Computed values

Ti3VMo4Pd4 (P-1, No. 2) was studied in SevenNet-l3i5 (machine-learned potential), where its V/N equals 15.6 A^3/atom.
Within PBEsol, PbPdPt2O6 (Cmmm, No. 65) (remark: without LO-TO splitting) is found to have a highest phonon wavenumber at q = 0 (without LO–TO splitting) of 633 cm⁻¹.
InCuO (Cmme, No. 67) (under 2.5 GPa) was studied in LDA (remark: doubtful: the average over energy may be far from the value at the Fermi level itself, and can even change the other way), where its electronic density of states near the Fermi level (within about 0.4 eV) equals 0.221 states/eV per atom.
ZrHfSe2Te2 (P2/m) (-1.5% uniaxial strain along [100]) was studied in rVV10, where its theoretical bandgap equals 0.00 eV.
Within LDA, TaWMo2Se8 (P-6m2, No. 187) (biaxially strained by +3% in the (0001) plane, cell otherwise fixed) is found to have a theoretical bandgap of 0.00 eV.
Within SevenNet-0 (machine-learned potential), Na2AgCuTe2 (P-6m2, No. 187) is found to have an arithmetic mean of the Voigt and Reuss shear moduli of 10.10 GPa, an isotropic Young's modulus in the Voigt–Reuss–Hill (VRH) scheme of 27.51 GPa, an elastic stiffness constant C11 of 88.72 GPa, an elastic stiffness constant C12 of 64.74 GPa, an elastic stiffness constant C13 of 13.16 GPa and an elastic stiffness constant C33 of 25.55 GPa.
Within optPBE-vdW, ZrSnPtS6 (P3m1, No. 156) (remark: doubtful: it includes the strain energy of another functional's geometry) is found to have a ΔEf of -0.89 eV per atom.
Li7Cu (Cmmm, No. 65) was studied in HSEsol (remark: doubtful: the k-mesh, or the interpolation on it, may be too coarse), where its electronic density of states near the Fermi level (within about 0.2 eV) equals 0.376 states/eV per atom.
Within PBEsol, CrRu2Ir6 (C2/m, No. 12) is found to have a compression modulus of 365 GPa.
Within PBEsol, MgMnW2O8 (P2) (spins 120° spiral) is found to have a maximum local spin moment of 3.852 Bohr magnetons and a ΔE vs. the calculation with initially parallel spins of -22.66 meV per Mn atom.
Ga4AlP5 (R3m) was studied in r²SCAN, where its effective mass of electrons equals 0.35 mₑ.
Within PET-OMat-S (machine-learned potential), ordered MgSn0.75Ge0.25As2 (P1, No. 1) (under uniaxial strain of +2% in the [001] direction) is found to have a V/N of 28.1 A^3/atom.
Within r²SCAN, In2Ga4AlSb7 (R3m, No. 160) is found to have a V/N of 30.8 A^3/atom.
HfMgTi2Sb2 (I4mm, No. 107) was studied in vdW-DF-C09, where its ΔEf equals -0.39 eV per atom.
Ru4FeAl3 (P4/mmm, No. 123) (under uniaxial strain of -0.75% in the [001] direction) was studied in r²SCAN, where its theoretical bandgap equals 0.00 eV.
Within PBEsol, BeZnSi2P4 (Ama2) is found to have a V/N of 17.7 A^3/atom.
ZnLuAlSeTe3 (P1, No. 1) was studied in PBEsol, where its ρ equals 5.544 g/cm³, its nearest-neighbor distance averaged over all atoms equals 2.557 Å, its a-axis lattice constant equals 5.854 Å, its lattice constant b equals 5.926 Å, its length of lattice vector c equals 7.509 Å and its average distance from the Lu site to its 4 nearest neighbors equals 2.824 Å.
CoGe2 (P42/mnm) (+2% biaxial strain in the (001) plane) was studied in r²SCAN, where its a-axis lattice constant equals 5.751 Å, its length of lattice vector c equals 3.053 Å, its ρ equals 6.717 g/cm³, its nearest-neighbor distance averaged over all atoms equals 2.312 Å, its minimum first-shell coordination distance d_min of Ge equals 2.312 Å and its longest Ge–neighbour distance in the first coordination sphere equals 2.325 Å. In the lab, unstrained CoGe2 (face-centered orthorhombic) shows a density of 7.5 g/cm³.
Within r²SCAN, Ni3In2Se2 (R-3m, No. 166) (biaxially strained by -1% in the (0001) plane) is found to have an a-axis lattice constant of 5.368 Å, a length of lattice vector c of 14.28 Å, a ρ of 7.880 g/cm³, a nearest-neighbor distance averaged over all atoms of 2.410 Å, a minimum first-shell coordination distance d_min of Ni of 2.270 Å and a longest Ni–neighbour distance in the first coordination sphere of 2.270 Å. When unstrained Ni3In2Se2 (R-3m) is measured, a = 5.42, c = 14.214 Å (powder XRD).
Within optB88-vdW, La3Pd4Ga4 (Immm, No. 71) is found to have a theoretical bandgap of 0.00 eV.
Within r²SCAN, Zr2TiAg3 (P4/mmm) is found to have a V/N of 18.7 A^3/atom.
Within WC, an isolated sheet of CdSnSeTe (under an in-plane biaxial strain of +1%) (remark: doubtful) is found to have an ionization potential (IP) of 5.03 eV.
Within rMS-RPBEl, Ti5In3 (Cmmm, No. 65) (cell parameters taken from Ti5Mg3) is found to have an electronic density of states near the Fermi level (within about 0.2 eV) of 1.125 states/eV per atom.
KAuSe2 (P4/mbm, No. 127) was studied in MS1, where its ΔEf equals -0.68 eV per atom.